Calculated properties

At the r²SCAN level, ordered In0.5Ga0.5S (I4/mcm, tetragonal) shows a V/N of 23 Å³ per atom. Experimentally, Li2GeO3 (Cmc21) has a volume of 10.66 Å³/atom (diffraction). At the r²SCAN level, lithium metagermanate (Cmc2_1, orthorhombic) shows a V/N of 11 Å³ per atom. At the r²SCAN level, Li2Zr3Ta2C4N2 (R-3m) shows a V/N of 11 Å³ per atom. According to GGA-PBEsol, Zr4N5H (Cm) has a V/N of 12 Å³ per atom. At the r²SCAN level, Ni7Pt24Bi (Pm-3m) shows a V/N of 15 Å³ per atom. According to r2SCAN+rVV10, SrMgTe2 (P2_1/c, monoclinic) has a V/N of 35 Å³ per atom. At the r2SCAN+rVV10 level, Ba2PtGe2Si (Pmm2, orthorhombic) shows a V/N of 26 Å³ per atom. At the r2SCAN+rVV10 level, SrLaBiTe (F-43m, cubic) shows a V/N of 37 Å³ per atom. According to r2SCAN+rVV10, CsZr2BTe2 (P-3m1) has a V/N of 26 Å³ per atom. According to r2SCAN+U+rVV10, Ni12O13 (C2/m, monoclinic) has a V/N of 9 Å³ per atom. According to SCAN, Zr6Pb2C3Bi4 (C2/m, monoclinic) has a V/N of 23 Å³ per atom. Experiment gives WB (I41/amd) a volume of 10.27 Å³/atom (diffraction). According to GGA-PBEsol, tetragonal tungsten monoboride has a V/N of 10 Å³ per atom. At the r²SCAN level, ThNH (P4/nmm) shows a V/N of 16 Å³ per atom. According to r²SCAN, MgTiON (P4/nmm, tetragonal) has a V/N of 9 Å³ per atom. According to HSE06+D3, CdAlSbS (R3m) has a V/N of 26 Å³ per atom. According to r²SCAN, Sr5GdYAl(BO3)6 (P1, triclinic) has a V/N of 12 Å³ per atom. According to r²SCAN, NbCo4Sb2Te2 (P4_2/m, tetragonal) has a V/N of 20 Å³ per atom. At the r²SCAN level, CaPaSb2 (I41/amd) shows a V/N of 32 Å³ per atom. At the r²SCAN level, Nb2C (P-3m1) shows a V/N of 14 Å³ per atom. At the r²SCAN level, Li10Lu10O19 (P2, monoclinic) shows a V/N of 12 Å³ per atom. At the r²SCAN level, Zn5Ga16Sn3SbAs23 (P1, triclinic) shows a V/N of 24 Å³ per atom. According to r²SCAN, Sc4C2SI (R-3m) has a V/N of 17 Å³ per atom. According to r²SCAN, ZrCoAl5 (P4/mmm) has a V/N of 16 Å³ per atom. According to r²SCAN, Ti3Os4Ge (Im-3m, cubic) has a V/N of 14 Å³ per atom. According to r²SCAN, ordered ZnTe0.5S0.5 (R3m, rhombohedral) has a V/N of 24 Å³ per atom. At the r2SCAN+U level, CoTi4(PO4)6 (R-3) shows a V/N of 13 Å³ per atom. At the r2SCAN+rVV10 level, CsThIr4Si4 (P4/mmm, tetragonal) shows a V/N of 20 Å³ per atom. According to r2SCAN+rVV10, In6AlAs7 (Cm, monoclinic) has a V/N of 27 Å³ per atom. At the r²SCAN level, Nb3WB4 (Amm2, orthorhombic) shows a V/N of 11 Å³ per atom. According to r²SCAN, zirconium monogermanide (P2_13, cubic) has a V/N of 20 Å³ per atom. According to r²SCAN, Mg2OsSi (P6_3/mmc, hexagonal) has a V/N of 17 Å³ per atom. At the r2SCAN+rVV10 level, Pb2Ta2O7 (C2) shows a V/N of 14 Å³ per atom.